formula, symmetry, case, theory, remark, result, experimental value
TaMoSe4, P-6m2, (0001) in-plane biaxial strain of -2.25%, vdW-DF-cx, -, density of states within about 0.2 eV of the Fermi level 0.443 states/eV per atom, -
B19 MoIr, Pmma, +2% uniaxial strain along [010], DFT (PBEsol), -, "density of states within about 0.2 eV of the Fermi level 0.679 states/eV per atom; mean Fermi velocity 5.616 10⁵ m/s; energy relative to the unstrained cell 9.870 meV/atom; uniaxial stress, positive in tension 10.47 GPa", -
fcc Pd, -, "(001)-plane biaxial strain: +2%, cell clamped out of plane", DFT (PBE), -, "density of states within about 0.2 eV of the Fermi level 2.332 states/eV per atom; mean Fermi velocity 2.683 10⁵ m/s; energy relative to the unstrained cell 13.98 meV/atom; mean in-plane stress, positive in tension 6.326 GPa", -
Au2Bi2PNCl2, R3m, at p = 4.5 GPa, rVV10, -, density of states within about 0.2 eV of the Fermi level 0.299 states/eV per atom, -
TiS2, P63/mmc, -, PBE+D3(BJ), doubtful, density of states within about 0.2 eV of the Fermi level 0.281 states/eV per atom, -
Ba2TiRuO6, P4/mmm, (001) in-plane biaxial strain of -1%, WC, -, density of states within about 0.2 eV of the Fermi level 0.377 states/eV per atom, -
Hf2CO, R-3m, -, DFT (PBE), -, density of states within about 0.2 eV of the Fermi level 0.261 states/eV per atom; mean Fermi velocity 6.839 10⁵ m/s, -
CdHgAsCl, P3m1, at 1 GPa, PBE+D3, -, density of states within about 0.2 eV of the Fermi level 0.162 states/eV per atom, -
MgNiZn, Imma, -, DFT-LDA, -, density of states within about 0.2 eV of the Fermi level 0.425 states/eV per atom, -
TaTiRu2, P4/mmm, +1.5% shear strain between [110] and [001], r2SCAN meta-GGA, doubtful, density of states within about 0.2 eV of the Fermi level 0.792 states/eV per atom, -
Ge7C, P-43m, -, r2SCAN meta-GGA, -, density of states within about 0.2 eV of the Fermi level 0.076 states/eV per atom, -
Nb2CN, P4/mmm, "+4.5% strain along [100], no Poisson relaxation", DFT (PBE), -, "density of states within about 0.2 eV of the Fermi level 0.482 states/eV per atom; mean Fermi velocity 7.342 10⁵ m/s; energy relative to the unstrained cell 33.23 meV/atom; uniaxial stress, positive in tension 20.24 GPa", -
TaW4CN4, P-6m2, "(0001)-plane biaxial strain: +3%, cell clamped out of plane", r2SCAN meta-GGA, "doubtful: the k-mesh, or the interpolation on it, may be too coarse", density of states within about 0.2 eV of the Fermi level 0.411 states/eV per atom, -
PdNiGeSi, Pmc21, -, DFT (PBE), -, density of states within about 0.2 eV of the Fermi level 0.294 states/eV per atom, -
VTiCN, P4/mmm, -1% [001] uniaxial strain, r2SCAN meta-GGA, -, density of states within about 0.2 eV of the Fermi level 0.509 states/eV per atom; mean Fermi velocity 5.146 10⁵ m/s, -
TiReTe4, P-6m2, -, r2SCAN meta-GGA, -, density of states within about 0.2 eV of the Fermi level 0.617 states/eV per atom, -
MgSn2ZnO4, Pmmm, -, r2SCAN meta-GGA, -, density of states within about 0.2 eV of the Fermi level 0.272 states/eV per atom, -
TaNb4N5, P-6m2, (11-20) in-plane biaxial strain of +2.4%, DFT (PBE), -, density of states within about 0.2 eV of the Fermi level 0.080 states/eV per atom, -
L10 FePt, -, (001) in-plane biaxial strain of +1.6%, DFT-LDA, -, density of states within about 0.2 eV of the Fermi level 0.748 states/eV per atom; mean Fermi velocity 4.380 10⁵ m/s; spin polarisation near the Fermi level -41.22 %; largest spin moment on one atom 2.888 μB, "FePt (P4/mmm): ordered moment = 2.8 μB (for Fe, by neutron diffraction, on a bulk sample)"
ZrTi2TaSi4, Pmmm, at p = 16 GPa, DFT (PBEsol), -, density of states within about 0.2 eV of the Fermi level 0.476 states/eV per atom, -
Ti3Ir3Ge2Si, P3, in the Ti3Co3Ge2Si lattice, DFT (PBEsol), -, density of states within about 0.2 eV of the Fermi level 0.582 states/eV per atom, -
TaNb2N3, Amm2, -, optB88-vdW, -, density of states within about 0.2 eV of the Fermi level 0.086 states/eV per atom, -
Cu3ZnO4, Pm-3m, -, DFT (PBEsol), -, density of states within about 0.2 eV of the Fermi level 0.566 states/eV per atom, -
AlInAu2Sb4, P222, -, r2SCAN meta-GGA, -, density of states within about 0.2 eV of the Fermi level 0.474 states/eV per atom, -